Simulation summary

r²SCAN+rVV10 gives the (120) surface of CaPtP in Pmc21 a workfunction of 3.92 eV.
r²SCAN gives AlGd3O6 in Cmc21, orthorhombic (remark: without scattering by spins) a r2SCAN phonon thermal conductivity in the a direction at 300 K from Boltzmann transport theory of 4.61 W/m·K, a phonon thermal conductivity along b at 300 K from r²SCAN Boltzmann transport calculations of 3.63 W/m·K, a phonon thermal conductivity along the c axis at 300 K from r2SCAN Boltzmann transport calculations of 5.97 W/m·K, an isotopically pure average lattice thermal conductivity at 300 K (r2SCAN, BTE) of 4.76 W/m·K and a maximum over directions of the r2SCAN lattice thermal conductivity (LTC) at 300 K of 5.97 W/m·K.
HSE06 predicts that La4O4TeS2 in Amm2, orthorhombic has a calculated energy band gap of 2.50 eV.
r²SCAN gives Sc7Cl12 in R3, rhombohedral a bulk modulus K of 33 GPa.
isotropic Eliashberg theory in r²SCAN predicts that MoZrP in P-62m, hexagonal has an isotropic Eliashberg T_c of 0.0 K.
the Bethe-Salpeter equation for an X-ray absorption spectrum (on r²SCAN's bands) predicts that MoLiS2 in P-1, triclinic (remark: at one of S's 4 sites) has a σ_abs at the first S K-edge XAS peak (BSE) of 0.30 Mb.
r²SCANh gives Bi4GeSe7 in P-3m1, trigonal a magnetic moment of 0.00 Bohr magnetons per atom.
r²SCAN gives hollandite Ti4KO8 a formation energy of -3.19 eV per atom.
r²SCAN gives CsCl-type CdLa in Pm-3m, cubic a maximum on-site magnetic moment of 0.20 μ_B, a saturation magnetisation μ_0M_s of 0.09 T, a modulus of the electron spin polarization P(E_F) of 33 % and an energy gain of the FM state over the most stable alternative spin configuration of 14 meV per magnetic atom.
r²SCAN predicts that SnCoF6 in R-3, rhombohedral has a magnetic moment of 0.00 Bohr magnetons per atom.
HSE06 predicts that Gd3InO6 in R-3 has a calculated energy band gap of 5.02 eV.
isotropic Eliashberg theory in r²SCAN predicts that Zr3N2 in R-3c, rhombohedral has a T_c from the isotropic Eliashberg equations using r2SCAN with any SOC correction applied of 0.3 K.
r²SCAN+rVV10 predicts that Ba3Se2S in P-3m1, trigonal has a magnetic moment of 0.00 Bohr magnetons per atom.
r²SCAN gives AlCoFe in P3m1, trigonal a magnetic moment of 1.10 Bohr magnetons per atom.
AMSET without the carriers' screening of phonons (r²SCAN's bands fitted to HSE06's, with spin-orbit coupling) predicts that chalcopyrite CdGeP2 in I-42d has a Seebeck coefficient calculated with AMSET at 900 K and an electron concentration of 10¹⁹ cm⁻³ of -476 μV/K and a Fröhlich scattering rate for electrons in the pristine material at 900 K of 57.2 per ps.
r²SCAN+rVV10 gives Ba3Pb2(BO3)3Cl in C2221 a shear modulus of 25 GPa and a Young's modulus E of 65 GPa.
DD-RSH-CAM with spin-orbit coupling gives Li2SnSe3 in Cc a calculated energy band gap of 2.96 eV.
HSE06 predicts that Mg2GeO4 in Fd-3m has a calculated energy band gap of 5.28 eV. Experimentally, Mg2GeO4 (spinel, Fd-3m) has an optical gap of 5.1 eV (film, spectroscopic ellipsometry).
HSE06 gives InBiO2 in P63/mmc, hexagonal a Λ_50 at 300 K (phonon BTE, HSE06) of 19.2 nm and a fraction of the scattering of heat-carrying phonons arising from four-phonon (4ph) processes in an HSE06 Boltzmann transport calculation at 300 K of 8.1 %.
r²SCAN predicts that In4NiLa in Cmcm, orthorhombic has a magnetic moment of 0.00 Bohr magnetons per atom.
isotropic Eliashberg theory in r²SCAN predicts that ZrTiC in Imma has a superconducting critical temperature T_c (isotropic Migdal–Eliashberg, r2SCAN) of 0.0 K.
r²SCAN+U with the gap of HSE06, with independent particles predicts that tetragonal strontium nickel molybdate (gap: HSE06, wavelength: 248, period: 100, width: 30, height: 180) has a Re(ñ) of the film at 248 nm of 2.75 and an extinction coefficient k of the film at 248 nm of 1.60.
strained cells' stresses (r²SCAN+rVV10) predicts that ordered Cd0.8Zn0.2Te in I-4, tetragonal (temperature: 900, bands: hse06, carriers: electrons, doping: 19) has a P-wave modulus (AMSET input) of 65 GPa.
r²SCAN gives the (100) surface plane of double perovskite ReYBa2O6 an E_surf of 1.14 J/m².
Boltzmann equation in r²SCAN+rVV10 predicts that CaSr2Sb2 in Ibam, orthorhombic has a relative coherence contribution to the lattice thermal conductivity at 300 K (BTE, r2SCAN) of 6.47 %, a ratio of the largest to the smallest principal lattice thermal conductivity at 300 K in r2SCAN with van der Waals interactions of 1.44, a minimum over directions of the lattice thermal conductivity (LTC) at 300 K using r²SCAN with a dispersion correction of 1.54 W/m·K, a mean relative phonon linewidth at 300 K (dispersion-corrected r2SCAN) of 1.9 % and a directionally averaged lattice thermal conductivity κ_L at 300 K from the r2SCAN phonon BTE of 1.86 W/m·K.
r²SCAN+rVV10 gives AgRh2Ba6 in C2/m, monoclinic (remark: the magnetic order is undecided) a magnetic moment of 0.04 Bohr magnetons per atom.
r²SCAN+rVV10 gives the (210) surface plane of ordered CdSe0.75S0.25 in Pmn21, orthorhombic an E_surf of 0.45 J/m².
r²SCAN+U gives MnMgGe2O6 in R3, rhombohedral a volume per atom of 10.1 Å³ per atom.
r²SCAN predicts that Zn3Au9Pr in C2/m, monoclinic has a volumetric mass density of 14.94 g/cm^3, an E_compound − E_competing phases of 3 meV/atom and an electronic density of states at the Fermi level N(E_F) of 0.33 per eV per atom.
r²SCAN+U gives Sr2GaNbO6 in I4/m a calculated energy band gap of 3.90 eV. Experiment gives it a band gap of 3.8 eV (powder, diffuse reflectance).
r²SCAN gives Nd2PbO in P4/nmm a κ-weighted median phonon MFP (r2SCAN, BTE, 300 K) of 31.6 nm and a relative weight of four-phonon processes in the scattering of heat-conducting phonons at 300 K (r2SCAN Boltzmann transport) of 15.9 %.
r²SCAN+rVV10 predicts that ordered Cd0.75Zn0.25Te in P-43m, cubic has a shear modulus of 16 GPa and a Young's modulus E of 42 GPa.